First-principles data

compound; space group; case; theory; remark; result; experimental value
ZrCuSiP; P4/nmm; (100) surface, 5.3 Å film; WC; -; γ_surf 2.21 J/m^2; -
α-MoB2; -; (10-11) facet, film thickness 10.2 Å; DFT (LDA); -; calculated E_g 0.00 eV; bulk MoB2 (hexagonal, P6/mmm): band gap 0 eV (metallic, no gap)
tetragonal FeTe; -; point defect Fe_i^{×}, supercell of 32 atoms, under tellurium-rich conditions; r2SCAN+rVV10; -; formation energy E_f -0.01 eV; -
monoclinic MoSeS; C2/m, No. 12; -; PET-OMat-S+D3(BJ) (machine-learned potential); -; volume 18.6 Å^3/atom; -
CoPtGeSi; Pmc21; (010) surface, 12.1 Å film; DFT (PBEsol); -; mean density of states in a window of roughly ±0.2 eV centred on E_F 0.353 states/eV per atom; -
AlGa3P2As2; R3m; -; r2SCAN+rVV10; -; highest Γ-point phonon frequency of the simulation cell 443.7 1/cm; -
cubic AlN; Fm-3m, No. 225; (001) facet, film thickness 4.0 Å; PBE+D4; doubtful: it includes the strain energy of another functional's geometry; γ_surf 1.96 J/m^2; -
CuPt-ordered Ga2AsSb; R3m; (11-20) surface, 8.3 Å film; DFT (PBEsol); -; calculated E_g 0.75 eV; bulk GaAs0.5Sb0.5 (alloy, F-43m): band gap 0.81 eV
ScInAl2N4; P3m1; (11-20) surface, 6.6 Å film; DFT (LDA); -; ionisation energy 5.15 eV; -
t-ZrO2; -; point defect Y_Zr, substitution level 1/8; DFT (PBEsol); -; "total spin moment per cell 0.906 μB; largest on-site spin moment 0.058 μB"; -
ordered In0.5Ga0.5Se; -; isolated sheet; PBE0@PBE; doubtful; EA 3.46 eV; -
rhombohedral CdPbSTe; R3m, No. 160; (11-20) facet, film thickness 8.5 Å; RPBE; -; calculated minimum vertical band gap 1.883 eV; -
trigonal HfSSe; P3m1, No. 156; point defect V_Hf^{×}, 27-site supercell, all Δμ = 0 relative to the elemental phases; DFT (LDA); doubtful: it includes the strain energy of another functional's geometry; formation energy E_f 7.02 eV; -
wurtzite CdSe; P63mc; (10-10) surface, 11.1 Å film; HSEsol; -; ionisation energy 6.22 eV; CdSe (wurtzite, P63mc): ionisation energy 6.5 eV
monoclinic WTaSSe3; Pm, No. 6; -; PBE+D3(BJ); -; mean density of states in a window of roughly ±0.4 eV centred on E_F 0.356 states/eV per atom; -
trigonal ordered Sr0.5Ca0.5Cd2Sb2; P-3m1, No. 164; -; DFT (PBEsol); -; "mass per unit volume 6.137 g cm⁻³; mean nearest-neighbor separation 2.946 angstrom; unit-cell edge length a 4.674 angstrom; lattice parameter c 15.23 angstrom; Sr–neighbour distance averaged over the 6 closest atoms 3.321 angstrom; Ca–neighbour distance averaged over the 6 closest atoms 3.218 angstrom"; -
monoclinic ordered MoS0.5Se1.5; P2/m, No. 10; isolated sheet, 2-layer stack; PBE+D3(BJ); -; ionisation energy 4.82 eV; -
wurtzite InAs; P63mc, No. 186; point defect V_In^{×}, 36-atom supercell at -3% equibiaxial strain parallel to (0001), In-rich growth conditions; PET-MAD-S 1.6 (machine-learned potential); -; formation energy E_f 3.72 eV; -
2H-MoTe2; P63/mmc; sheet, 4 layers; r2SCAN+rVV10; -; EA 4.01 eV; MoTe2 (P63/mmc): electron affinity 4.14 eV (film, 5.6 nm, UPS valence edge combined with the Tauc gap)
tetragonal Ta2Se; P4/nmm, No. 129; point defect Nb_Ta (8-fold site), substitution level 1/16; vdW-DF-C09; doubtful: it includes the strain energy of another functional's geometry; substitution energy E_sub -0.27 eV; -
trigonal Mg2H2O3; P-3m1, No. 164; isolated sheet, 1-layer slab; optB88-vdW; -; energy of cleavage 0.53 J/m^2; -
trigonal ordered Ga0.5Al0.5As0.5Sb0.5; P3m1, No. 156; (11-20) facet, film thickness 6.3 Å; DFT (r2SCAN); -; EA 4.61 eV; -
TaAl; P-6m2; -; DFT (PBE); -; volume 17.3 Å^3/atom; -
wurtzite InP; P63mc, No. 186; -; DFT (PBE); -; calculated E_g 0.48 eV; InP (P63mc): band gap 1.42 eV (nanostructure, 300 K, photoluminescence)
bcc Fe; Im-3m, No. 229; (110) facet, film thickness 5.9 Å; DFT (PBEsol); doubtful; mean density of states in a window of roughly ±0.2 eV centred on E_F 1.170 states/eV per atom; -
GeCrTe3; -; isolated sheet; DFT (PBEsol); -; EA 4.68 eV; -
trigonal VSe2; P-3m1, No. 164; isolated sheet, 3-layer stack; PBE+D3(BJ); doubtful; total magnetic moment per atom 0.15 Bohr magnetons per atom; -
TaC; P63mc; -; PET-OMat-S (machine-learned potential); -; volume 14.1 Å^3/atom; TaC (Fm-3m): volume 11.04 Å³/atom (diffraction)
cotunnite-type CaH2; Pnma; (010) surface, 8.8 Å film; DFT (PBEsol); -; γ_surf 0.76 J/m^2; -
skutterudite IrSb3; -; point defect Pb_Sb, substitution level 1/24; AM05; doubtful; "total spin moment per cell 0.001 μB; largest on-site spin moment 0.000 μB"; -
ZrTiC2; Pmmn; (010) surface, 9.0 Å film; DFT (PBE); -; E_vac − E_F 4.08 eV; -
LiNaAg2O2; C2/c; neutral Li vacancy, 24-atom cell, from the pure elements; DFT (r2SCAN); doubtful: it includes the strain energy of another functional's geometry; formation energy E_f 3.89 eV; -